Computed values

Q: What does DFT-HSE06 give for chalcopyrite CuGaS2 [I-42d]?
A: The calculated bandgap is 2.15 eV.
Experiment gives it a band gap of 2.43 eV (chalcopyrite, direct).

Task: estimate the DFT-r2SCAN result for MgNb2O4 [Pmma] (temperature: 300).
Answer: lattice thermal conductivity along the most conductive direction at room temperature (BTE, r2SCAN) 38.32 W/(m·K), r2SCAN phonon thermal conductivity κ<sub>ph</sub> in the direction of poorest heat conduction at room temperature 8.85 W/(m·K), r2SCAN anisotropy ratio (max/min) of the lattice thermal conductivity κ<sub>L</sub> at room temperature 4.3, isotope-pure κ<sub>ph</sub> at room temperature, averaged over directions (BTE, r2SCAN) 25.72 W/(m·K), mode-averaged phonon linewidth normalized by frequency at room temperature with the r2SCAN meta-GGA 0.7 % and fractional contribution of intermode tunnelling to κ<sub>ph</sub> at room temperature from the phonon Boltzmann equation in r2SCAN 1 %

Q: What does r2SCAN+D4 give for HgNbO3 [P-1]?
A: The density is 7.52 g/cm3 and the decomposition energy ΔE<sub>d</sub> (compound minus competing phases) is 49 meV atom⁻¹.

Q: What does DFT-r2SCAN give for Eu<sub>3</sub>MgSi<sub>2</sub>O<sub>8</sub> [P-3, #147]?
A: The formation energy per atom is -3.19 eV per atom.

Task: estimate the GW (G0W0@r2SCAN) result for calcium indium phosphide (CaIn<sub>2</sub>P<sub>2</sub>) [P6<sub>3</sub>/mmc, #194] (start: r²SCAN).
Answer: calculated bandgap 1.28 eV

Task: estimate the DFT-r2SCAN result for CuGaSi2As4 [Pc].
Answer: calculated minimum direct band gap 0.88 eV

Q: What does DFT-r2SCAN give for silver scandium sulfide (AgScS<sub>2</sub>) [C2, #5]?
A: The high-frequency dielectric constant is 8.10, the lowest optical phonon frequency ω<sub>opt</sub>(Γ) is 43 cm^-1 and the frequency of the highest optical mode at the Γ point (LO–TO splitting included) is 374 cm^-1.

Task: estimate the DFT-HSE06 result for thallium yttrium telluride (TlYTe<sub>2</sub>) [R-3m, #166].
Answer: calculated minimum direct band gap 1.91 eV

Task: estimate the DFT-HSE06 result for perovskite KZnF3 [Pm-3m].
Answer: calculated bandgap 6.41 eV

Task: estimate the r2SCAN+rVV10 result for Sr<sub>3</sub>Sc<sub>2</sub>O<sub>5</sub>Te [P4/mmm, #123].
Answer: heavier-to-lighter carrier mean effective mass ratio 1.35

Q: What does r2SCAN+rVV10 give for iron gallium arsenide (FeGa<sub>3</sub>As<sub>4</sub>) [P-4m2, #115]?
A: The volume per atom is 22.2 Å^3/atom.

Task: estimate the r2SCAN, of the electrons alone result for RhSi<sub>3</sub>As<sub>3</sub> [Cm, #8].
Answer: double refraction 0.299 and RI 4.120

Q: What does r2SCAN, averaged at 300 K give for calcium manganese arsenide (CaMn<sub>5</sub>As<sub>4</sub>) [P-3m1, #164]?
A: The mean hole effective mass m<sub>h</sub>* is 0.32 m0.

Q: What does DFT-r2SCAN give for ordered Rb<sub>0.5</sub>Li<sub>0.5</sub>Br [Cmcm, #63]?
A: The calculated bandgap is 5.05 eV.

Task: estimate the at 0 K, r2SCAN result for NaAlTi3O8 [Cm].
Answer: largest linear electro-optic coefficient at constant strain 10.96 pm/V, maximum clamped electro-optic figure of merit n³r/ε (ε along the field) 4.40 pm/V and max. n³r^S 115.3 pm/V

Q: What does r2SCAN+rVV10 give for the V-Zn-Ga compound V<sub>2</sub>ZnGa<sub>4</sub> [P4/mbm, #127]?
A: The density is 7.14 g/cm3, the decomposition energy ΔE<sub>d</sub> (compound minus competing phases) is 3 meV atom⁻¹, the cohesive energy is 3.64 eV per atom and the DOS at the Fermi level is 0.17 per eV per atom.

Q: What does rev-vdW-DF2 give for lead thorium iodide (PbThI<sub>6</sub>) [R3, #146]?
A: The magnetic moment per atom is 0.00 μ_B/atom.

Q: What does Boltzmann equation in PET-MAD, on a structure that the potential relaxed and DFT didn't give for RuP<sub>2</sub>S<sub>2</sub> [Cmce, #64] (temperature: 300)?
A: The average κ<sub>L</sub> at room temperature (MLIP, BTE) is 21.42 W/(m·K), the lattice thermal conductivity along the most conductive direction at room temperature from the Boltzmann transport equation with a machine-learned potential is 25.55 W/(m·K), the LTC in the most thermally resistive direction at room temperature from the phonon Boltzmann equation with MLIP force constants is 15.92 W/(m·K), the max-to-min anisotropy ratio of the phonon thermal conductivity at room temperature from BTE calculations with a machine-learned force field is 1.60, the orientation-averaged phonon thermal conductivity at room temperature excluding phonon-isotope scattering (BTE with MLIP force constants) is 22.12 W/(m·K) and the phonon ⟨Γ/ω⟩ at room temperature (MLIP, BTE) is 0.6 %.

Task: estimate the DFT-r2SCAN result for the Sr-Ag-Tl compound SrAg<sub>2</sub>Tl [Cmcm, #63].
Answer: density 8.26 g/cm3, cohesive energy 2.62 eV per atom and DOS at the Fermi level 0.489 per eV per atom

Task: estimate the DFT-HSE06 result for thallium scandium oxide (TlScO<sub>2</sub>) [R-3m, #166].
Answer: calculated minimum direct band gap 1.73 eV, calculated fundamental gap including spin–orbit effects 1.30 eV, density 8.01 g/cm3 and decomposition energy ΔE<sub>d</sub> (compound minus competing phases) 123 meV atom⁻¹

Q: What does r2SCAN+rVV10 give for CaNH [R3m]?
A: The volume per atom is 11.1 Å^3/atom.

Q: What does DFT-HSE06 give for CsTe<sub>2</sub>O<sub>6</sub> [R-3m, #166]?
A: The calculated bandgap is 1.51 eV.
As measured, CsTe2O6 (R-3m) has a band gap of 1.36 eV (powder, diffuse reflectance).

Q: What does DFT-r2SCAN give for MgB2O4 [C2/c]?
A: The density is 3.33 g/cm3, the decomposition energy ΔE<sub>d</sub> (compound minus competing phases) is 34 meV atom⁻¹ and the cohesive energy is 6.36 eV per atom.

Q: What does r2SCAN+rVV10 give for potassium beryllium fluoride (K<sub>3</sub>BeF<sub>5</sub>) [I4/mcm, #140]?
A: The formation energy per atom is -3.28 eV per atom.

Task: estimate the DFT-r2SCAN result for beryllium thorium telluride (Be<sub>2</sub>ThTe<sub>4</sub>) [Cccm, #66].
Answer: density 6.57 g/cm3, decomposition energy ΔE<sub>d</sub> (compound minus competing phases) 92 meV atom⁻¹ and cohesive energy 4.01 eV per atom

Task: estimate the r2SCAN+rVV10 result for PtSi2P2 [P21].
Answer: formation energy per atom -0.47 eV per atom

Task: estimate the DFT-r2SCAN result for Hf<sub>2</sub>N<sub>2</sub>Se [P6<sub>3</sub>/mmc, #194].
Answer: CBM effective mass 0.44 m0

Task: estimate the DFT-r2SCAN result for potassium tin oxide (K<sub>2</sub>Sn<sub>2</sub>O<sub>3</sub>) [R32, #155].
Answer: high-frequency dielectric constant 4.61, wavenumber of the softest optical phonon 30 cm^-1, frequency of the highest optical mode at the Γ point (LO–TO splitting included) 748 cm^-1 and vibrational frequency of potassium moving in phase with its own copies 121 cm^-1

Q: What does DFT-r2SCAN give for magnesium rhodium silicide (Mg<sub>2</sub>RhSi) [F-43m, #216]?
A: The width of the energy window where the principal components of Re ε differ in sign is 0.00 eV, the chroma is 7, the CIELAB lightness is 69, the a* value is -7, the CIELAB yellow-blue coordinate b* is 2 and the smallest principal value of ħω_p is 5.71 eV.

Q: What does DFT-r2SCAN give for SrPtIn2 [Cmcm]?
A: The width of the energy window where the principal components of Re ε differ in sign is 0.00 eV, the chroma is 5, the CIELAB lightness is 76, the a* value is 3, the CIELAB yellow-blue coordinate b* is -4 and the smallest principal value of ħω_p is 3.42 eV.

Task: estimate the DFT-r2SCAN result for CdVO<sub>3</sub>Cl [Pnma, #62].
Answer: formation energy per atom -2.07 eV per atom

Q: What does linear response in PBEsol give for thorium iridium phosphide (ThIr<sub>3</sub>P) [I4mm, #107]?
A: The total EPC strength is 0.45.